First-principles data

compound; space group; system; functional; remark; result; measured
Hg2Cd2ZnTe5; I-4m2, #119; -; r2SCAN+rVV10; -; "lattice contribution to the thermal conductivity along a at 300 K (Boltzmann transport, r2SCAN functional) 0.86 W/(m K); κph(300 K) parallel to b from the Peierls–Boltzmann equation at the r²SCAN level 0.86 W/(m K); c-axis κ_lat at 300 K from first-principles Boltzmann transport (r²SCAN) 0.52 W/(m K); phonon mean free path at 50% cumulative lattice thermal conductivity at 300 K (BTE, r2SCAN) 7.6 nm; isotopically pure average lattice thermal conductivity at 300 K (r2SCAN, BTE) 0.76 W/(m K); fractional four-phonon contribution to the inverse lifetime of heat-carrying phonons at 300 K from Boltzmann transport theory at the r2SCAN level 37.9 %"; -
Pd4CuH2; C2/m; -; r2SCAN; -; formation enthalpy -0.06 eV per atom; -
SrLaY3Ge3O13; P6_3, #173; -; r2SCAN; -; total magnetic moment per atom 0.00 μB/atom; -
wurtzite AlSb; -; -; DD-RSH-CAM with spin-orbit coupling; -; calculated energy gap 1.47 eV; AlSb (F-43m): band gap 1.58 eV (indirect)
Ti3Nb9AlSb3; R3, #146; -; r2SCAN+rVV10; -; "modulus of rigidity 55 GPa; Young's modulus E 148 GPa"; -
Nd3Th; Pm-3m; -; linear response in r2SCAN; -; λep 1.20; -
Ti3V5Al; Imm2; start: r²SCAN; G₀W₀@r2SCAN; -; "hot-electron lifetime at 2 eV (G0W0) 4.5 fs; λ_IMFP of electrons at an energy of 2 eV (G0W0) 0.8 nm; τh at 2 eV (G₀W₀) 2.3 fs; inelastic mean free path (IMFP) of 2 eV holes from G₀W₀ 0.5 nm; λ_IMFP of electrons at an energy of 5 eV (G0W0) 0.4 nm"; -
AlNb3O6; P6_322, #182; -; r2SCAN; -; K0 183 GPa; -
Pb5TeS4 (100) surface; I4/m, #87; -; r2SCAN; perhaps lowered by a distortion; E_surf 0.24 J m⁻²; -
BiGeTe3 (203) surface; Cmc2_1, #36; -; r2SCAN+rVV10; -; E_surf 0.36 J m⁻²; -
CsSr2I5; Cmcm, #63; -; HSE06; -; "calculated min. direct gap 5.01 eV; calculated energy gap including spin-orbit interaction 4.68 eV; ρ_calc 3.85 g/cc; energy relative to the most stable decomposition products 5 meV atom⁻¹"; -
Ti2MnNi3Sb3; C2, #5; -; r2SCAN; -; "modulus of rigidity 66 GPa; Young's modulus E 169 GPa"; -
Te; Pm-3m; no spin; r2SCAN+rVV10; -; mean atomic volume 31.9 A^3/atom; Te (P3121): volume 33.99 Å³/atom (diffraction)
CaMg2; Fd-3m, #227; -; r2SCAN; -; total magnetic moment per atom 0.00 μB/atom; -
Li2CoSi3; P6_3/mmc, #194; spin-orbit: if heavy; anisotropic Eliashberg theory in r2SCAN; -; r2SCAN superconducting critical temperature from the anisotropic Eliashberg equations with any spin–orbit coupling (SOC) correction applied 0.5 K; -
K2Au3; Immm, #71; -; PBEsol; -; "ρ_calc 8.41 g/cc; N(EF) 0.22 per eV per atom"; -
MgTe; Fm-3m, #225; -; HSE06; -; "electronic dielectric constant 7.69; frequency of the softest optical mode at the Brillouin-zone center 143 cm^-1; maximum phonon frequency ω_max at Γ (with NAC) 254 cm^-1"; -
NiPd2O3; Cccm, #66; -; r2SCAN+U; -; total magnetic moment per atom 0.00 μB/atom; -
ZnNi(BO3)2; R-3; -; r2SCAN; -; total magnetic moment per atom 0.00 μB/atom; -
Cs8Sb (410) surface; I4/m, #87; -; r2SCAN; perhaps lowered by a distortion; E_surf 0.05 J m⁻²; -
Ni4VPO8F2; P2_1/c, #14; temperature: 300; Boltzmann equation in PET-OMat, on a structure that the potential relaxed and DFT didn't; -; "wave-like tunneling fraction of κL at 300 K from the Boltzmann transport equation with a machine learning potential 25.29 %; relative contribution of four-phonon processes to the scattering of heat-carrying modes at 300 K, from the Boltzmann transport equation with a machine-learned potential 6.7 %; Λ at κ_cum/κL = 0.5 (MLP-based phonon BTE, 300 K) 21.5 nm; BTE-calculated a-axis lattice thermal conductivity κL at T = 300 K using a machine learning potential (MLP) 2.20 W/(m K); MLIP-based phonon thermal conductivity in the b direction at 300 K from Boltzmann transport theory 2.96 W/(m K); MLIP-based BTE lattice thermal conductivity along c at 300 K 2.30 W/(m K)"; -
CrB4; Pnnm; -; r2SCAN; -; formation enthalpy -0.27 eV per atom; -
Rb6Sn2O7; P21; (110) surface; r2SCAN; -; E_surf 0.38 J m⁻²; -
TlAlO3; P63/mmc; (20-21) surface; r2SCAN; may be polar; E_surf 0.96 J m⁻²; -